Calculated properties

## Ba4SbAs3 (space group P1)
PET-OMat-S (machine-learned potential) results
shear sound speed (polycrystalline): 1.659 km s⁻¹
Debye temperature from elastic constants: 166.5 K

## orthorhombic VCu2 (space group Cmcm, orthorhombic)
vdW-DF2 results
density of states N(E) averaged over approximately E_F ± 0.4 eV: 0.889 states/eV per atom

## NiMoO4 (space group Cmcm), (110) surface, 14.1 Å film
HSE06 results
E_surf: 2.23 J/m2

## vacancy-ordered double perovskite potassium hexachlorotitanate(IV) (space group Fm-3m, cubic), (111)-oriented surface, t_film = 16.9 Å
HISS results
computed electronic band gap: 4.19 eV

## (110)-oriented tetragonal MnPd4 surface (space group I4/m, tetragonal), t_film = 8.6 Å
r2SCAN results
remark: not the ground state
E_surf: 1.87 J/m2

## rhombohedral ordered GaP0.4Sb0.6 (space group R3m, rhombohedral)
TASK results
remark: doubtful: so small a gap may close between the k-points
computed electronic band gap: 0.05 eV
lab value: GaP0.4Sb0.6 (alloy, zinc blende, F-43m): band gap 1.04 eV (film, 300 K, spectroscopic ellipsometry)

## BaSrZnP2 (space group Cmc21), (110) surface, 8.2 Å film
BLYP results
VBM depth below vacuum: 1.93 eV

## Yb2MnSe4 (space group Fd-3m)
PBEsol results
remark: doubtful
density of states N(E) averaged over approximately E_F ± 0.4 eV: 2.455 states/eV per atom
spin polarization near the Fermi level: 65.43 %

## (100)-oriented tetragonal Cu8Al surface (space group I4/mmm, tetragonal), t_film = 7.6 Å
PBEsol results
E_surf: 1.86 J/m2

## orthorhombic HfGaAlTl (space group F222, orthorhombic)
HSE06 results
density of states N(E) averaged over approximately E_F ± 0.4 eV: 0.224 states/eV per atom

## (10-10)-oriented trigonal Cr2Al surface (space group P-3m1, trigonal), t_film = 14.1 Å
MS-PBEl results
density of states N(E) averaged over approximately E_F ± 0.2 eV: 0.838 states/eV per atom

## orthorhombic MnFe14Co (space group Cmmm, orthorhombic), V_Fe^{×} center (site 2 of 6), 32 atoms/cell
PBEsol results
density of states N(E) averaged over approximately E_F ± 0.4 eV: 1.060 states/eV per atom
spin polarization near the Fermi level: 27.65 %
net spin magnetic moment per cell: 64.08 Bohr magnetons
largest local spin magnetic moment μ_spin: 2.330 Bohr magnetons

## orthorhombic RuAl6 (space group Cmcm, orthorhombic), Fe_Ru center, site fraction 1/4
r2SCAN results
lattice parameter a: 7.434 Å
b lattice parameter: 6.485 Å
lattice parameter c: 8.894 Å
average distance from the impurity site to the 10 nearest atoms: 2.526 Å
relative change in volume per atom: -1.322 %

## MnCo3Ga2 (space group Cmmm)
PBEsol+DMFT results
maximum long-time d-shell magnetic moment in the paramagnetic phase: 3.307 Bohr magnetons
max. instantaneous d moment: 3.513 Bohr magnetons

## tetragonal Rh2PtIn (space group I4/mmm, tetragonal)
vdW-DF-cx results
density of states N(E) averaged over approximately E_F ± 0.4 eV: 1.108 states/eV per atom

## (110)-oriented cubic TaRu2Fe surface (space group Fm-3m, cubic), t_film = 8.6 Å
vdW-DF2 results
total magnetic moment per atom: 0.98 μ_B/atom

## trigonal Hf3NbAl2 (space group P-3m1, trigonal)
PBEsol results
elastic stiffness c33: 217.4 GPa
elastic stiffness c44: 55.74 GPa
isotropic Poisson ratio (VRH): 0.296
v_L (polycrystal): 4.543 km s⁻¹
shear sound speed (polycrystalline): 2.444 km s⁻¹
Debye temperature from elastic constants: 306.4 K

## UPt2Sn (space group P63/mmc), In substituting for Sn, 1 in 8
rMS-RPBEl results
density of states N(E) averaged over approximately E_F ± 0.4 eV: 1.581 states/eV per atom
spin polarization near the Fermi level: 42.17 %
net spin magnetic moment per cell: 10.91 Bohr magnetons
largest local spin magnetic moment μ_spin: 1.292 Bohr magnetons

## monoclinic ordered Sb2Se0.5Te2.5 (space group Cm, monoclinic), Se_Te^{×} center (site 3 of 5), 30 atoms/cell
HSE06+D3 results
avg. 1NN radial relaxation around the defect (+ outward, − inward): -0.081 Å
max. displacement of host atoms: 0.097 Å

## monoclinic MgCd2Te3 (space group Cc, monoclinic)
PBEsol results
mean atomic volume: 33.9 Å³/atom

## orthorhombic Cu2HgGeSe2Te2 (space group Fmm2, orthorhombic)
r2SCAN results
density of states N(E) averaged over approximately E_F ± 0.4 eV: 0.147 states/eV per atom

## orthorhombic TiTaO4 (space group Cmm2, orthorhombic), Zr_Ti center (site 2 of 3), site fraction 1/6
HSE06 results
density of states N(E) averaged over approximately E_F ± 0.4 eV: 0.147 states/eV per atom
spin polarization near the Fermi level: 46.77 %
net spin magnetic moment per cell: 6 Bohr magnetons
largest local spin magnetic moment μ_spin: 0.824 Bohr magnetons

## Hg2As3Br (space group C2/c), (110) surface, 12.1 Å film
PBEsol results
E_surf: 0.26 J/m2

## (11-20)-oriented rhombohedral BaPd2Au surface (space group R-3m, rhombohedral), t_film = 9.2 Å
PBEsol results
WF: 3.74 eV